Computed values

According to PBE0, monoclinic WMo3Se6Te2 (No. 6) has a calculated largest eigenvalue gap in the neighborhood of the Fermi level of 1.581 eV and a calculated HOMO-LUMO energy gap ΔE_HL of 1.581 eV.

According to r2SCAN+rVV10, Ag substituting for Pd in PdSe2O5 (C2/c) (1 in 4) has a calculated largest eigenvalue gap in the neighborhood of the Fermi level of 1.041 eV and a calculated HOMO-LUMO energy gap ΔE_HL of 0.465 eV.

At the HSE06 level, Er substituting for Sr (8-fold site) in SrHfO3 (Cmcm) (25% Er) (remark: doubtful: the cell isn't fully relaxed) shows a calculated largest eigenvalue gap in the neighborhood of the Fermi level of 0.921 eV, a calculated HOMO-LUMO energy gap ΔE_HL of 0.921 eV, a total magnetic moment per cell of 2 μB and a maximum spin magnetic moment on a single atom of 2.010 μB. Measurements on undoped SrHfO3 (cubic perovskite, Pm-3m) find a band gap of 6.1 eV.

At the HSE06 level, Ge substituting for Ta in Ba2BiTaO6 (C2/m) (1 in 4) shows a calculated largest eigenvalue gap in the neighborhood of the Fermi level of 2.728 eV, a calculated HOMO-LUMO energy gap ΔE_HL of 0.000 eV and a maximum spin magnetic moment on a single atom of 0.060 μB. Experiment gives Ba2BiTaO6 (R-3) a band gap of 3.2 eV (film, 40 nm, optical absorption).

At the PBEsol level, Pb4SnZnTe6 (P1) shows a calculated largest eigenvalue gap in the neighborhood of the Fermi level of 0.233 eV and a calculated HOMO-LUMO energy gap ΔE_HL of 0.233 eV.

According to DD-RSH-CAM, an yttrium-for-zirconium substitution in monoclinic K2Li2ZrTe4 (No. 5) (1/4 substitution) has a calculated largest eigenvalue gap in the neighborhood of the Fermi level of 2.192 eV and a maximum spin magnetic moment on a single atom of 0.166 μB.

At the HSE06 level, a silicon-for-aluminum substitution (next to 2 As and 2 P) in triclinic In6Al2P5As3 (No. 1) (1/4 substitution) shows a calculated largest eigenvalue gap in the neighborhood of the Fermi level of 1.131 eV and a calculated HOMO-LUMO energy gap ΔE_HL of 0.000 eV.

At the HSE06+D3(BJ) level, Pt5S4Se6 (P3m1) shows a calculated largest eigenvalue gap in the neighborhood of the Fermi level of 0.353 eV.

According to HISS, an iron-for-zinc substitution in monoclinic Ba2ZnO3 (No. 15) (1/4 substitution) has a calculated largest eigenvalue gap in the neighborhood of the Fermi level of 3.483 eV, a calculated HOMO-LUMO energy gap ΔE_HL of 3.483 eV, a total magnetic moment per cell of 4 μB and a maximum spin magnetic moment on a single atom of 3.413 μB.

At the HSE06 level, a selenium-for-tellurium substitution in orthorhombic NaLiTe (No. 62) (1/8 substitution) shows a calculated largest eigenvalue gap in the neighborhood of the Fermi level of 3.180 eV and a calculated HOMO-LUMO energy gap ΔE_HL of 3.180 eV.

At the HSE06 level, a cobalt-for-rhodium substitution in rhombohedral KRhO2 (No. 166) (1/7 substitution) shows a calculated largest eigenvalue gap in the neighborhood of the Fermi level of 3.067 eV and a calculated HOMO-LUMO energy gap ΔE_HL of 3.067 eV.

At the HSE06 level, a hafnium-for-silver substitution in chalcopyrite silver aluminum ditelluride (1/10 substitution) shows a calculated largest eigenvalue gap in the neighborhood of the Fermi level of 1.005 eV, a total magnetic moment per cell of 1 μB and a maximum spin magnetic moment on a single atom of 1.070 μB. Measurements on undoped AgAlTe2 (I-42d) find a band gap of 2.35 eV.

At the r2SCAN level, an iron-for-manganese substitution in tetragonal MnBi2S4 (No. 141) (1/4 substitution) shows a calculated largest eigenvalue gap in the neighborhood of the Fermi level of 0.754 eV and a calculated HOMO-LUMO energy gap ΔE_HL of 0.347 eV.

At the SG4 level, cinnabar-type mercury(II) selenide (No. 154) shows a calculated largest eigenvalue gap in the neighborhood of the Fermi level of 0.810 eV and a calculated HOMO-LUMO energy gap ΔE_HL of 0.810 eV. Experimentally, HgSe (F-43m) has a band gap of 0.0 eV (zero-gap material).

According to HISS, Zn substituting for Cd in MgCdHg2S4 (I-42m) (1 in 8) has a calculated largest eigenvalue gap in the neighborhood of the Fermi level of 2.151 eV and a calculated HOMO-LUMO energy gap ΔE_HL of 2.151 eV.

At the HISS level, BaPdTe (P63/mmc) shows a calculated largest eigenvalue gap in the neighborhood of the Fermi level of 0.871 eV and a calculated HOMO-LUMO energy gap ΔE_HL of 0.871 eV.